Computed values

crystal, space group, system, method, remark, result, measured
Ba1 Mn1 O3, No. 186, -, vdW-DF-cx, -, calculated direct gap Eg^dir 1.91 eV, -
Cs2CdGe3Se8, P212121, -, B3LYP, it relaxed far from the starting structure, heat of formation -0.75 eV per atom, -
ZnTe, F-43m, -, PBE0, -, V/N 29.0 A^3/atom, volume 28.08 Å³/atom (diffraction)
orthorhombic YF3, Pnma, -, DFT-PBE, -, heat of formation -4.11 eV per atom, formation enthalpy -1718.8 kJ/mol (298 K)
Cd1 Se4 Sn1 Tl2, No. 121, at the r2SCAN+rVV10 geometry, an optimally tuned hybrid with spin-orbit coupling, -, calculated E_gap 1.06 eV, band gap 1.39 eV (optical)
NaCl-type TbN, -, -, PBE+D3, -, aggregate shear modulus 127 GPa; isotropic Young's modulus 304 GPa; aggregate Poisson's ratio 0.197; elastic modulus C11 354 GPa; elastic modulus C12 73.9 GPa; elastic modulus C13 73.9 GPa, -
β-CdP2, No. 96, -, PBE+D3, -, high-frequency dielectric constant ε∞ 9.90, "CdP2 (tetragonal): electronic permittivity 8.1 (single crystal, in the basal plane, 300 K, infrared reflectivity oscillator fit)"
dwornikite (NiSO4·H2O), -, -, BLYP, -, a-axis length 6.873 angstrom; b-axis lattice constant 7.887 angstrom; c-axis length 7.606 angstrom; unit cell parameter beta 115.82 °, "a = 6.829, b = 7.605, c = 7.463 Å (monoclinic kieserite type (alpha), single crystal, 293 K, C2/c setting, single-crystal XRD, on the paper's own axes)"
Ce2O3, P-3m1, -, DFT-r2SCAN, -, cohesion energy 6.93 eV per atom, -
triclinic CuWO4, -, -, DFT (LDA), -, aggregate shear modulus 59.9 GPa; isotropic Young's modulus 156 GPa; aggregate Poisson's ratio 0.304; elastic modulus C11 204 GPa; elastic modulus C12 129 GPa; elastic modulus C13 119 GPa, -
hexagonal Sc3In, No. 194, -, PBE0, -, heat of formation -0.35 eV per atom, -
zircon-type YbPO4, -, -, vdW-DF2, -, heat of formation -2.87 eV per atom, "formation enthalpy -1937 kJ/mol (powder, 298 K, oxide-melt drop solution calorimetry)"
La3Ni, Pnma, -, optB88-vdW, -, a-axis length 7.125 angstrom; b-axis lattice constant 10.169 angstrom; c-axis length 6.549 angstrom, -
berndtite (SnS2), No. 164, -, DFT-HSE06, the highest of several in any direction, ωLO(q → 0) 366 cm-1, -
C1 Cr2 Ga1, No. 194, -, revPBE, -, heat of formation -0.12 eV per atom, -
cubic SrTiO3, No. 221, -, DFT (LDA), -, V/N 11.4 A^3/atom, volume 11.91 Å³/atom (diffraction)